Simulation summary

compound, symmetry, case, theory, remark, result, experiment
CoSi2 (cobalt disilicide), Fm-3m, "(210) surface, outer planes as cut: Co/Si2/Co/Si2 at depths of 0.0/0.6/1.2/1.8 Å", optB88-vdW//rev-vdW-DF2, not checked against measurements, work function φ 4.65 eV, CoSi2 (Fm-3m): work function 4.62 eV (polycrystal)
NiSi (nickel monosilicide), Pnma, "(111) surface, outer planes as cut: Si/Si/Ni/Si at depths of 0.0/0.1/0.2/0.4 Å, axes: 5.2 × 3.4 × 5.6 Å", optB88-vdW//rev-vdW-DF2, not checked against measurements, work function φ 4.98 eV, NiSi (Pnma): work function 4.84 eV (approximate value)
Ir(111) with a top layer of composition Ir0.75Zn0.25, -, -, RPBE, the added element's arrangement is assumed, work function φ 5.04 eV, -
WSi2, -, "(530) surface, C11b structure, unreconstructed, vicinal to (110)", PBEsol, not checked against measurements, work function φ 4.63 eV, -
Rh2Si(001) slab, Pnma, "outer planes as cut: Si/Rh/Rh/Si at depths of 0.0/0.7/1.5/2.1 Å, axes: 5.5 × 3.9 × 7.4 Å", RPBE//rev-vdW-DF2, not checked against measurements, work function φ 4.65 eV, -
W(110) with a top layer of composition W0.75Ti0.25, -, -, RPBE, the added element's arrangement is assumed, work function φ 4.53 eV, -
HfSi, Pnma, "(111) surface, outer planes as cut: Si/Si/Hf/Si at depths of 0.0/0.4/1.0/1.2 Å, axes: 6.9 × 3.8 × 5.2 Å", optB88-vdW//rev-vdW-DF2, not checked against measurements, work function φ 4.77 eV, -
CuAl(310) slab, C2/m, "outer planes as cut: Al/Cu/Al/Cu at depths of 0.0/0.3/0.7/0.9 Å, axes: 12.1 × 4.1 × 6.9 Å", rev-vdW-DF2, not checked against measurements, work function φ 4.67 eV, -
Al3Sc (scandium trialuminide), -, "(221) surface, L12 structure, unreconstructed, vicinal to (111), lowest-energy edge termination in PBEsol at midway chemical potentials, whose least coordinated atom is Sc with 7 neighbours, with 0.33 more Sc atoms per period than the crystal and its terraces would have", PBEsol, not checked against measurements, work function φ 3.96 eV, -
Cu, Fm-3m, "cleavage through a sheet of Al on Cu sites in the (111) plane, 4.52 Al per nm² or 1 per 4 primitive cells of the plane, neutral cell, cut between atomic planes 2.06 Å apart, with Al on the relaxed surface after cleaving", r2SCAN, -, work function φ (of the face with Al) 4.85 eV, -
ZrSi2, Cmcm, "(110) surface, outer planes as cut: Si/Si/Si/Si at depths of 0.0/0.7/1.1/1.8 Å, axes: 3.7 × 14.8 × 3.7 Å", r2SCAN+rVV10//rev-vdW-DF2, not checked against measurements, work function φ 4.99 eV, ZrSi2 (Cmcm): work function 3.95 eV
NbAl3 (niobium trialuminide), I4/mmm, "(101) surface, outer planes as cut: Al/Nb/Al/Al at depths of 0.0/0.9/1.8/2.6 Å, axes: 3.8 × 3.8 × 8.6 Å", rev-vdW-DF2, not checked against measurements, work function φ 4.52 eV, -
Ru (ruthenium metal), P63/mmc, "(20-21) surface, unreconstructed stepped surface, (10-10) terraces with closely spaced top two planes, edge termination second lowest in PBEsol energy, with 6-fold coordinated Ru as its least coordinated atom", LDA on rescaled PBEsol geometries, not checked against measurements, work function φ 4.69 eV, "Ru (hcp, P63/mmc): work function 4.71 eV (298 K)"
Rh, Fm-3m, "cleavage through a sheet of Be on Rh sites in the (111) plane, 4.0 Be per nm² or 1 per 4 primitive cells of the plane, neutral cell, cut between atomic planes 2.19 Å apart, with Be on the relaxed surface after cleaving", r2SCAN, -, work function φ (of the face with Be) 4.92 eV, -
RuAl (ruthenium aluminide), Pm-3m, "(100) facet (Al termination), no reconstruction", RPBE on rescaled PBEsol geometries, not checked against measurements, work function φ 3.12 eV, -
Ni2Si (dinickel silicide), Pnma, "(110) surface, outer planes as cut: Ni/Ni/Ni/Si at depths of 0.0/0.2/0.6/0.8 Å, axes: 5.0 × 3.7 × 7.0 Å", rev-vdW-DF2, not checked against measurements, work function φ 4.85 eV, Ni2Si (Pnma): work function 4.9 eV
TiN (titanium mononitride), Fm-3m, "(112) surface, N-terminated (111) vicinal, no reconstruction, lowest-energy step termination at mid-range μ in PBEsol, lowest CN = 3 (N), N step excess of −0.33 atoms per period over bulk and terrace contributions", LDA on rescaled PBEsol geometries, not checked against measurements, work function φ 5.61 eV, TiN (Fm-3m): work function 3.75 eV
NiSi2 (nickel disilicide), Fm-3m, "(100) surface, outer planes as cut: Ni/Si2/Ni/Si2 at depths of 0.0/1.4/2.7/4.1 Å", rev-vdW-DF2, not checked against measurements, work function φ 4.49 eV, NiSi2 (Fm-3m): work function 5.03 eV
ScSi (scandium monosilicide), Cmcm, "(131) surface, outer planes as cut: Sc/Si/Si/Sc at depths of 0.0/0.3/0.4/0.7 Å, axes: 4.0 × 9.9 × 3.7 Å", optB88-vdW//rev-vdW-DF2, not checked against measurements, work function φ 3.75 eV, -
IrSi (iridium monosilicide), Pnma, "(011) surface, outer planes as cut: Ir2/Ir2/Si2/Si2 at depths of 0.0/0.3/1.1/2.1 Å, axes: 5.6 × 3.3 × 6.3 Å", optB88-vdW//rev-vdW-DF2, not checked against measurements, work function φ 5.34 eV, IrSi (Pnma): work function 5.08 eV (photoemission in UHV)
Al3Ti (titanium trialuminide), I4/mmm, "(101) surface, outer planes as cut: Al/Al/Al/Ti at depths of 0.0/0.9/1.8/2.6 Å, axes: 3.8 × 3.8 × 8.6 Å", optB88-vdW//rev-vdW-DF2, not checked against measurements, work function φ 4.70 eV, -
Pt2Si (diplatinum silicide), I4/mmm, "(001) surface, outer planes as cut: Pt2/Si/Pt2/Si at depths of 0.0/1.5/3.0/4.5 Å, axes: 4.0 × 4.0 × 6.0 Å", r2SCAN+rVV10//rev-vdW-DF2, not checked against measurements, work function φ 5.63 eV, Pt2Si (I4/mmm): work function 5.6 eV
PdAl(110) slab, P213, outer planes as cut: Pd/AlPd/Al/Al at depths of 0.0/0.7/1.4/1.8 Å, rev-vdW-DF2, not checked against measurements, work function φ 4.77 eV, -
Mo3Al(111) slab, Pm-3n, outer planes as cut: Al/Mo3/Al/Mo3 at depths of 0.0/0.7/1.4/2.1 Å, rev-vdW-DF2, not checked against measurements, work function φ 4.41 eV, -